First-principles data

r²SCAN run on rhombohedral AuCuNi₄Sn₂ (R-3m, no. 166) finished: lattice parameter a = 4.250 angstrom, unit-cell edge length c = 21.03 angstrom
PBEsol run on cubic Li₃Pb (Fm-3m, no. 225), bismuth substituting for lead, on 1 of 8 sublattice sites finished: lattice parameter a = 6.610 angstrom, average distance from the dopant site to its 8 nearest neighbors = 2.862 angstrom, ΔV_atom/V_atom = 0.209 %
PBEsol run on TiPtSi (Pnma) finished: lattice parameter a = 6.300 angstrom, length of lattice vector b = 3.780 angstrom, unit-cell edge length c = 7.327 angstrom, volumetric mass density = 10.32 g cm⁻³, avg. NN distance rNN = 2.462 angstrom, minimum atomic pair distance r_min = 2.381 angstrom [experiment: a = 6.335, b = 3.801, c = 7.336 Å (powder XRD, on the paper's own axes)]
PBE run on tetragonal In₂SeTe (P4/mmm, no. 123) finished: lattice parameter a = 4.315 angstrom, unit-cell edge length c = 6.156 angstrom, volumetric mass density = 6.318 g cm⁻³, avg. NN distance rNN = 3.051 angstrom, minimum atomic pair distance r_min = 3.051 angstrom
PBEsol run on tetragonal Au₃CuIn₂ (P4mm, no. 99) finished: lattice parameter a = 3.521 angstrom, unit-cell edge length c = 8.571 angstrom, volumetric mass density = 13.82 g cm⁻³, avg. NN distance rNN = 2.766 angstrom, minimum atomic pair distance r_min = 2.693 angstrom
PBE run on monoclinic Ge₂N₈SiSn₃ (Pm, no. 6), vanadium substituting for tin (site 3 of 3), on 1 of 9 sublattice sites finished: lattice parameter a = 8.426 angstrom, length of lattice vector b = 3.225 angstrom, unit-cell edge length c = 8.426 angstrom, average distance from the dopant site to its 4 nearest neighbors = 1.880 angstrom, ΔV_atom/V_atom = -0.839 %
r2SCAN+rVV10 run on W4S3Se2Te3 (Pm), Sb substituting for W (next to 4 S, 2 Te and 2 W), 12.5% Sb finished: lattice parameter a = 6.109 angstrom, length of lattice vector b = 3.417 angstrom, unit-cell edge length c = 13.64 angstrom, average distance from the dopant site to its 8 nearest neighbors = 2.857 angstrom, ΔV_atom/V_atom = 2.765 %
PBEsol run on tetragonal CoNiSn₄ (P4/mmm, no. 123), iron substituting for nickel, on 1 of 4 sublattice sites finished: lattice parameter a = 4.341 angstrom, unit-cell edge length c = 6.141 angstrom, average distance from the dopant site to its 8 nearest neighbors = 2.643 angstrom, ΔV_atom/V_atom = -0.182 %
r²SCAN run on tetragonal HLi₄N (I4₁/a, no. 88) finished: lattice parameter a = 4.832 angstrom, unit-cell edge length c = 9.832 angstrom, volumetric mass density = 1.238 g cm⁻³, avg. NN distance rNN = 1.940 angstrom, minimum atomic pair distance r_min = 1.926 angstrom [experiment: a = 4.877, c = 9.877 Å (293 K, diffraction)]
PBE+D3(BJ) run on WMoS2Se2 (P3m1), Fe substituting for Mo, 1 in 4 finished: lattice parameter a = 3.213 angstrom, unit-cell edge length c = 12.39 angstrom, average distance from the dopant site to its 6 nearest neighbors = 2.391 angstrom, ΔV_atom/V_atom = -0.400 %
PBEsol run on Sn2GeSi (P3m1) finished: lattice parameter a = 4.253 angstrom, unit-cell edge length c = 14.12 angstrom
PBEsol run on rhombohedral CdF₆Li₂Zn (R3, no. 146), sodium substituting for lithium (3-fold site), on 1 of 8 sublattice sites finished: lattice parameter a = 5.284 angstrom, unit-cell edge length c = 14.19 angstrom, average distance from the dopant site to its 3 nearest neighbors = 2.145 angstrom, ΔV_atom/V_atom = 2.938 %
PBEsol run on trigonal AsIn₂N (P3m1, no. 156) finished: lattice parameter a = 3.856 angstrom, unit-cell edge length c = 6.579 angstrom, volumetric mass density = 6.244 g cm⁻³, avg. NN distance rNN = 2.286 angstrom, minimum atomic pair distance r_min = 2.156 angstrom
PBEsol run on hexagonal-diamond Ge (P63/mmc) finished: lattice parameter a = 4.006 angstrom, unit-cell edge length c = 6.610 angstrom [experiment: Ge (P63/mmc): a = 3.986, c = 6.577 Å (nanostructure, synchrotron X-ray diffraction)]
PBE+D3(BJ) run on rhombohedral GaSeTeTl (R3m, no. 160) finished: lattice parameter a = 4.091 angstrom, unit-cell edge length c = 24.77 angstrom, volumetric mass density = 6.671 g cm⁻³, avg. NN distance rNN = 2.659 angstrom, average interlayer distance d = 8.256 angstrom
LDA run on monoclinic CoGe₄NiPd₂ (Pm, no. 6), gallium substituting for germanium (site 1 of 4), 6.25% Ga-doped finished: lattice parameter a = 5.516 angstrom, length of lattice vector b = 3.368 angstrom, unit-cell edge length c = 6.027 angstrom, average distance from the dopant site to its 8 nearest neighbors = 2.564 angstrom, ΔV_atom/V_atom = -0.138 %
PBE run on monoclinic Ge₂MoSi₄W₂ (C2, no. 5) finished: lattice parameter a = 4.684 angstrom, length of lattice vector b = 8.152 angstrom, unit-cell edge length c = 6.699 angstrom
PBEsol run on monoclinic Ge₂Si₂TaTi (C2, no. 5) finished: lattice parameter a = 4.868 angstrom, length of lattice vector b = 8.417 angstrom, unit-cell edge length c = 4.979 angstrom
PBE run on cubic C₃GeSi₄ (P-43m, no. 215), gallium substituting for silicon, 6.25% Ga-doped finished: lattice parameter a = 4.697 angstrom, ΔV_atom/V_atom = 0.777 %
r²SCAN run on tetragonal Al₂GaSb₃ (I-4m2, no. 119), silicon substituting for antimony (next to 4 Al), on 1 of 15 sublattice sites finished: lattice parameter a = 4.348 angstrom, unit-cell edge length c = 18.31 angstrom, average distance from the dopant site to its 4 nearest neighbors = 2.454 angstrom, ΔV_atom/V_atom = -1.709 %
PBE+D3(BJ) run on rhombohedral Br₂Ni (R-3m, no. 166), indium substituting for nickel, 14.3% In-doped finished: lattice parameter a = 3.689 angstrom, unit-cell edge length c = 18.25 angstrom, average distance from the dopant site to its 6 nearest neighbors = 2.688 angstrom, ΔV_atom/V_atom = 3.399 %
PBEsol run on wurtzite CuCl (P63mc) finished: lattice parameter a = 3.732 angstrom, unit-cell edge length c = 6.208 angstrom, volumetric mass density = 4.391 g cm⁻³, avg. NN distance rNN = 2.283 angstrom, minimum atomic pair distance r_min = 2.283 angstrom [experiment: a = 3.91, c = 6.42 Å (wurtzite, high-temperature phase); CuCl (nantokite, F-43m): density = 4.14 g/cm³ (measured specific gravity)]
PBEsol run on trigonal AlIn₅N₆ (P3m1, no. 156), carbon substituting for nitrogen (site 1 of 6), on 1 of 18 sublattice sites finished: lattice parameter a = 3.460 angstrom, unit-cell edge length c = 17.00 angstrom, average distance from the dopant site to its 4 nearest neighbors = 2.149 angstrom, ΔV_atom/V_atom = 0.376 %
PBEsol run on ScGaAl2N4 (Pm) finished: lattice parameter a = 5.099 angstrom, length of lattice vector b = 3.222 angstrom, unit-cell edge length c = 5.631 angstrom